First-principles data

Crystal & Space group & System & Functional & Remark & Result & experiment \\
\hline
CaPb$_2$SnTe$_4$ (calcium lead tin telluride) & P4/mmm & +2.4% biaxial strain in the (001) plane, other dimensions held & LDA+SOC & doubtful: the gap is so narrow that the bands may be crossed or inverted & computed band gap 0.09 eV & - \\
SrMg3Ga & Cmcm & - & PET-MAD-S 1.6 (machine-learned potential) & - & shear modulus (Hill average) 10.11 GPa; Young's modulus (Hill average) 27.47 GPa; highest zone-centre vibration of the computed cell 269.4 cm⁻¹; Poisson's ratio (Hill average) 0.358; longitudinal speed of sound in a polycrystal 3.992 km/s; transverse speed of sound in a polycrystal 1.878 km/s & - \\
RbAu$_3$Te$_2$ (rubidium gold telluride) & P-3m1 & - & mBEEF & doubtful: it relaxed to a cell whose proportions differ from the given one's by over 8% & volume 37.1 Å³/atom & - \\
AsCa$_3$I$_2$MgP & Pm & - & DFT (PBEsol) & - & volume 28.3 Å³/atom & - \\
BaSr$_2$MgO (barium strontium magnesium oxide) & P4/mmm & - & MACE-MPA-0 (machine-learned potential) & - & formation energy -1.07 eV/atom & - \\
NbO$_2$ (niobium oxide) & P6$_3$/mmc & - & rVV10 & - & volume 12.6 Å³/atom & NbO2 (I41/a): volume 11.72 Å³/atom (diffraction) \\
LaLuNb2O8 & I-4 & - & r2SCAN meta-GGA & doubtful & hole mass (harmonic mean over directions) 1.923 m_e & - \\
CaO$_6$Sb$_2$Zr & R3 & - & r2SCAN meta-GGA & doubtful & lowest optical phonon at the zone centre (negative if imaginary) 19.66 cm⁻¹; mean electronic relative permittivity 3.819; long-wavelength refractive index (mean over directions) 1.954; birefringence (extraordinary less ordinary index) -0.091 & - \\
Ba$_4$Cu intermetallic & Pm-3m & on the lattice of Ba4Pt & SevenNet-0 (machine-learned potential) & without LO-TO splitting & highest zone-center phonon frequency 101 cm-1 & - \\
HfNSTi & P6$_3$mc & - & HSE06 hybrid DFT & without LO-TO splitting & highest zone-center phonon frequency 564 cm-1 & - \\
KBO2 & I-42d & - & HSE06 hybrid DFT & - & computed smallest direct gap 8.283 eV & - \\
Hg3In3As2PSe3 & Cm & +4.5% biaxial strain in the (010) plane & r2SCAN meta-GGA & - & lowest optical phonon at the zone centre (negative if imaginary) 25.70 cm⁻¹ & - \\
Ta$_2$Nb intermetallic & P4/nmm & - & HSE06 hybrid DFT & - & formation energy 0.00 eV/atom & - \\
FrFeF6 & R-3m & - & HSE06 hybrid DFT & - & computed band gap 4.12 eV & - \\
AgBaS$_2$ScSe & Cmcm & at 2 GPa & HSE06 hybrid DFT & - & computed smallest direct gap 2.088 eV & - \\
Ba$_2$TiTaO$_6$ (barium titanium tantalum oxide) & P4/mmm & - & r2SCAN meta-GGA & without LO-TO splitting & highest zone-center phonon frequency 609 cm-1 & - \\